Computed values

Calculations on NbSi2C3 (space group P3m1, trigonal) with DFT (LDA) yield a mean atomic volume of 11 Å³ per atom.
Calculations on ordered Ga0.25Al0.75Sb (space group I-42m, tetragonal) with MACE-MPA-0 (machine-learned potential) yield an E − E(P-4m2 ordering) of -0.799 meV per atom.
With DFT-r2SCAN, we obtain for TiZr2HfO8 (space group I-42m, tetragonal) a mean atomic volume of 11 Å³ per atom.
With DFT-PBEsol, we obtain for CuMgO2 (space group P3m1, trigonal) a mean density of states in a window of roughly ±0.4 eV centred on E_F of 0.561 states/eV per atom.
Calculations on NiAs-type CuSn (+2.25% uniaxial strain along [0001]) with PET-OMAD-S (machine-learned potential) yield a mean atomic volume of 18 Å³ per atom. In the lab, unstrained CuSn (P63/mmc) shows a volume of 19.33 Å³/atom (diffraction).
With PBE0@PBE, we obtain for an ultrathin sheet of GaTe (+0.5% biaxial strain in its plane) a theoretical bandgap of 2.7 eV.
With LDA (VWN), we obtain for ordered Zn0.5Cd0.5O (space group P4/mmm, tetragonal) (remark: doubtful) a mean density of states in a window of roughly ±0.2 eV centred on E_F of 0.043 states/eV per atom.
Calculations on ZrS2 (space group P-3m1, trigonal) (at 3 GPa) with DFT-HSE06 yield a theoretical bandgap of 1.0 eV. Measurements on ZrS2 (1T, P-3m1) at ambient pressure find a band gap of 1.68 eV.
With HSE06@PBE, we obtain for HfAu2S3 (space group Cc, monoclinic) a theoretical minimum direct energy gap of 3.062 eV.
With HSE06@PBE, we obtain for W2TeO9 (space group Cmmm, orthorhombic) a theoretical bandgap of 2.3 eV.
With PET-OMat-S (machine-learned potential), we obtain for Pb3Ge2S5 (space group R-3m) a mean atomic volume of 24 Å³ per atom.
With DFT-PBEsol, we obtain for Mg2SiGeO6 (space group Cm) a lattice parameter a of 10.88 angstrom, a b-axis length of 2.875 angstrom, a unit-cell edge length c of 6.395 angstrom, a density ρ of 4.216 g cm⁻³, an average nearest-neighbor distance of 1.817 angstrom and a ∠(a, c) of the conventional cell of 105.1 degrees.